Computed values

In the lab, unstrained Si (Fd-3m) shows an electron mass of 0.26 mₑ (a conductivity mass). Calculations on open-framework silicon (Si24) (+1.6% strain along the [001] axis, no transverse cell relaxation) with r2SCAN yield an electron effective mass of 0.29 electron masses.
Calculations on BaIrIn2 (space group Cmcm) (external pressure of 1 GPa) with WC yield a calculated band gap of 0.00 eV.
Calculations on BaIrAlO6 (space group P-31m) with N12 yield a magnetic moment of 0.02 μB per atom.
Calculations on Fe2Co2Al3Si (space group P4/mmm) (P4/mmm ordering, 25% unlike pairs) with PBEsol yield a density of 6.364 g/cm³, a mean distance to the nearest neighbour of 2.406 Å, a lattice constant a of 2.802 Å and a lattice constant c of 22.50 Å.
With PBEsol, we obtain for YScN2 (space group C2/m) a volume of 12.8 Å³ per atom.
Calculations on VMo2S4 (space group C2/m) with MS-PBEl yield a density of states within about 0.2 eV of the Fermi level of 0.322 states/eV per atom, a spin polarisation near the Fermi level of 26.89 % and a largest spin moment on one atom of 2.260 μB.
Calculations on Li2CdPbO4 (space group P2/m) with WC yield a hole mass (harmonic mean over directions) of 1.053 m_e.
Calculations on CaSnS3 (space group Cmcm) (on the lattice of SrSnS3) with PBEsol yield an elastic Debye temperature of 307.9 K.